Simulation summary

[revPBE] NiCu2Zn (space group #123): D(E) averaged from about 0.2 eV below to about 0.2 eV above EF = 0.302 states/eV per atom, mean magnitude of the group velocity on the Fermi surface = 6.041 10⁵ m/s
[PBE+D3(BJ)] Ti2VSnSe8 (space group #164), (0001) plane strained biaxially by -1.2%: cell parameter a = 3.524 Å, c-axis lattice parameter = 23.61 Å, density = 5.869 g/cm3, average distance from each atom to its closest neighbor = 2.567 Å, shortest Se nearest-neighbour distance = 2.515 Å, d_max from Se to its first coordination shell = 2.654 Å
[PBE+U] Co2Fe2Ru2O9 (space group #165): net magnetic moment μ = 0.00 μ_B/atom
[PBEsol] rutile HfO2, under uniaxial strain of +2.4% in the [100] direction: computed minimum vertical band gap = 3.861 eV; vs expt.: unstrained HfO2 (monoclinic, P21/c): smallest direct gap 5.61 eV (powder, 300 K, diffuse reflectance)
[LDA] Y2Se3 (space group #166): computed band gap Eg = 1.47 eV
[PBEsol] CoB (space group Pnma), -1.2% uniaxial strain along [100]: total energy per atom referenced to zero strain = 1.099 meV atom⁻¹, axial stress under uniaxial loading (tensile positive) = -3.792 GPa
[PBEsol] TiAs (space group #225): density = 6.056 g/cm3, average distance from each atom to its closest neighbor = 2.563 Å, cell parameter a = 5.126 Å, mean bond length between the Ti site and its 6 nearest neighbours = 2.563 Å
[PBEsol] L10 NiFe (space group P4/mmm), +3% uniaxial strain along [001]: cell parameter a = 2.446 Å, c-axis lattice parameter = 3.630 Å, density = 8.760 g/cm3, average distance from each atom to its closest neighbor = 2.446 Å, shortest Ni nearest-neighbour distance = 2.446 Å, d_max from Ni to its first coordination shell = 2.507 Å; vs expt.: unstrained NiFe (P4/mmm): a = 2.533, c = 3.582 Å (diffraction); unstrained NiFe (tetrataenite, P4/mmm): density 8.28 g/cm³
[PET-OMat-S (machine-learned potential)] HfCo2 (space group #227): polycrystalline shear modulus in the Voigt-Reuss-Hill approximation = 72.07 GPa, VRH-averaged elastic modulus E = 189.3 GPa, C11 = 251.1 GPa, C12 = 128.1 GPa, C44 = 80.10 GPa, ν (Hill average) = 0.313; vs expt.: C11 256 GPa
[rigid-ion Morse (force field)] Li8TiO6 (space group #185): C44 = 41.49 GPa, ν (Hill average) = 0.338, aggregate compressional wave velocity VP = 8.240 km/s, transverse sound velocity vt of the polycrystalline aggregate = 4.081 km/s, Debye characteristic temperature from elastic data = 637.9 K
[LDA] Ga3AlAs4 (space group Pm): average volume per atom = 22.2 Å^3/atom
[r2SCAN+D3(BJ)] In3P2As (space group Imm2): average volume per atom = 26.2 Å^3/atom
[AM05] RhSn (space group P63/mmc): computed band gap Eg = 0.00 eV
[PBE] ordered InP0.25As0.75 (space group #8): average volume per atom = 28.8 Å^3/atom
[EAM (force field)] CoCu (space group #67): average volume per atom = 11.7 Å^3/atom
[PBEsol] HfTiO4 (space group P21/c): conduction-band effective mass = 1.03 mₑ
[PBEsol] bct Si (space group I4/mmm): C33 = 182.5 GPa, C44 = 48.28 GPa, ν (Hill average) = 0.275, empirical-model Hv = 6.692 GPa, aggregate compressional wave velocity VP = 8.106 km/s, transverse sound velocity vt of the polycrystalline aggregate = 4.519 km/s; vs expt.: Si (Fd-3m): Poisson's ratio 0.279, Vickers hardness 12 GPa, longitudinal speed of sound 8.929 km/s (298 K, quasi-isotropic), transverse speed of sound 5.34 km/s
[mBJ] Cd3Zn2S3Se2 (space group #160), under uniaxial strain of -4.5% in the [1-100] direction: direction-averaged hole mass mh (harmonic mean) = 0.487 mₑ
[PBEsol] ordered Ge0.75Si0.25 (space group #8), ε_biax = +3% in the (001) plane, all other strains zero: average distance from each atom to its closest neighbor = 2.455 Å, shortest Ge nearest-neighbour distance = 2.437 Å, d_max from Ge to its first coordination shell = 2.536 Å
[PBE] Li2Mg3As2Se (space group #123): cell parameter a = 3.904 Å, c-axis lattice parameter = 9.950 Å, density = 3.455 g/cm3, average distance from each atom to its closest neighbor = 2.682 Å
[revTPSS] Pd3Sn (space group #187): mean magnitude of the group velocity on the Fermi surface = 4.028 10⁵ m/s
[HSE06@PBE] B4 MgO, [1-100], [11-20] shear strain component = +2.25%: computed band gap Eg = 5.07 eV; vs expt.: unstrained MgO (Fm-3m): band gap 7.6 eV
[PBE+D3(BJ)] Al4TeSe2S (space group #143), (0001) plane strained biaxially by +1%: (0001) out-of-plane strain = -0.519 %
[PBE] ordered Sn0.75Si0.25O2 (space group #12): mean bond length between the Si site and its 6 nearest neighbours = 1.848 Å